Calculated properties

| Formula | Symmetry | Method | Volume [Å³ per atom] | experimental value |
|---|---|---|---|---|
| Sr2ZnSbP | P-6m2 | DFT-r2SCAN | 28.6 | - |
| YZr2N3 | I4/mmm | DFT-r2SCAN | 12.8 | - |
| Li2TaN2F | Pmmn | optB86b-vdW | 9.8 | - |
| KNbS2 | P63/mmc | r2SCAN+rVV10 | 19.9 | volume = 19.65 Å³/atom (diffraction) |
| Li3SbSe4 | Pmn21 | r2SCANh | 25.4 | - |
| Li2Ni3Zn4 | P-3m1 | DFT-r2SCAN | 11.8 | - |
| Ba(OH)I (barium hydroxide iodide) | Pnma | DFT-r2SCAN | 25.5 | - |
| Bi2O2(BO3) | Cmc21 | DFT-r2SCAN | 12.8 | - |
| Ba3MoO6 | R-3 | DFT-r2SCAN | 18.4 | - |
| LuZn3N3 | P63/mmc | DFT-r2SCAN | 12.0 | - |
| Ga4SnAs2Se | I-42m | r2SCAN+rVV10 | 24.5 | - |
| TaV4H4 | I4/m | r2SCAN+rVV10 | 8.8 | - |
| Gd3CuO6 | R-3 | r2SCAN+U | 13.9 | - |
| CuMg2AlTe4 | I-42m | DFT-r2SCAN | 30.5 | - |
| ScRu4Sn3 | Im-3m | DFT-r2SCAN | 16.2 | - |
| Ca3AuGe3 | Pmmn | DFT-r2SCAN | 24.3 | - |